DFT results

DFT (PBEsol) predicts that Hf$_3$VO$_8$ [#115] has a magnetization M of 0.08 μ_B/atom.

DFT (r2SCAN) predicts that RbVS$_2$O$_8$ [#12] (at the lattice parameters of KVS$_2$O$_8$) has a magnetization M of 0.17 μ_B/atom.

r²SCAN-L predicts that VPd$_3$ [#221] (-1% (001) biaxial strain) has a magnetization M of 0.34 μ_B/atom.

hybrid DFT (HSE06) predicts that Fe$_6$Sc$_2$N [#123] (remark: doubtful: the cells may be in different spin or electronic states, so their differences needn't come from the stated change) has a magnetization M of 1.39 μ_B/atom.

DFT (PBEsol) gives UFe2P2 [P4/nmm] (+1.5% biaxial strain in the (001) plane) a magnetization M of 0.05 μ_B/atom.

DFT (PBEsol) predicts that Ti$_3$MoCo$_4$ [#166] has a magnetization M of 0.59 μ_B/atom.

SCAN gives β-MnO$_2$ a magnetization M of 0.00 μ_B/atom.

r²SCAN-L predicts that Ba$_2$MnCrO$_6$ [#225] (under 10 GPa pressure) has a magnetization M of 0.50 μ_B/atom.

HSE12s gives Fe$_7$Ni [#139] a magnetization M of 2.70 μ_B/atom.

DFT (PBEsol) predicts that MoO2 [Pa-3] (+2.4% shear strain between [001] and [110]) has a magnetization M of 0.61 μ_B/atom.

r²SCAN+rVV10 gives Ta$_4$Co$_7$Ag [#166] a magnetization M of 0.96 μ_B/atom.

v2-sregTM gives CrSn$_2$O$_6$ [#136] (-2.4% uniaxial strain parallel to [110]) a magnetization M of 0.22 μ_B/atom.

HSEsol predicts that TiHf$_2$NbO$_8$ [#21] has a magnetization M of 0.08 μ_B/atom.

DFT (LDA) gives LaMnAl$_6$ [#123] a magnetization M of 0.26 μ_B/atom.

DD-PBE0 predicts that Ca$_2$MnS$_3$ [#164] (remark: not the ground state) has a magnetization M of 0.83 μ_B/atom.

DFT (LDA) gives ZnMnGe [#129] (at the lattice parameters of MgMnGe) a magnetization M of 0.67 μ_B/atom.

hybrid DFT (HSE06) gives MnAu$_3$Ga [#11] (spins antiparallel between neighbouring (010) planes) a magnetization M of 0.00 μ_B/atom.

PBEsol+SOC gives Sc$_3$CoPt$_2$ [#123] (under 4 GPa pressure) (remark: doubtful) a magnetization M of 0.06 μ_B/atom.

DFT (r2SCAN) gives Rh5Fe [P4/mmm] (at 15 GPa) (remark: not the ground state) a magnetization M of 0.50 μ_B/atom.

SCAN+rVV10 predicts that O [#92] (under 2 GPa pressure) has a magnetization M of 1.00 μ_B/atom.

DFT (r2SCAN) gives TaMoFe4 [P-3m1] (+2.4% biaxial strain in the (0001) plane, other dimensions held) a magnetization M of 1.50 μ_B/atom.

DFT (LDA) predicts that RuCo2PdNi4 [P-4m2] has a magnetization M of 0.54 μ_B/atom.

hybrid DFT (HSE06) gives Tl$_2$LiMnH$_6$ [#164] (under 6 GPa pressure) a magnetization M of 0.20 μ_B/atom.

hybrid DFT (HSE06) gives Ni3Sn-type Ni$_3$In a magnetization M of 0.43 μ_B/atom.

LAK gives Ni7CuN2 [P4/mmm] a magnetization M of 0.35 μ_B/atom.

WC gives FeNi$_2$ [#164] a magnetization M of 1.27 μ_B/atom. In experiments on FeNi2 (alloy, Fm-3m), the saturation moment per atom is 1.444 μB (2 K, SQUID).

DFT (r2SCAN) predicts that Co3Ag4Cu [P2/m] has a magnetization M of 0.71 μ_B/atom.

DFT (PBEsol) predicts that wolframite NiWO$_4$ (+3% uniaxial strain parallel to [010]) has a magnetization M of 0.33 μ_B/atom.

DFT (PBEsol) predicts that CrTi2HfN4 [R3m] (at 2 GPa) has a magnetization M of 0.25 μ_B/atom.

DFT (r2SCAN) predicts that HfCrRuAl [F-43m] has a magnetization M of 0.75 μ_B/atom.

hybrid DFT (HSE06) gives Mn$_2$Au$_4$Ag$_3$ [#12] a magnetization M of 1.04 μ_B/atom.

DFT (PBEsol) predicts that Co2NiIn2 [R3m] has a magnetization M of 0.55 μ_B/atom.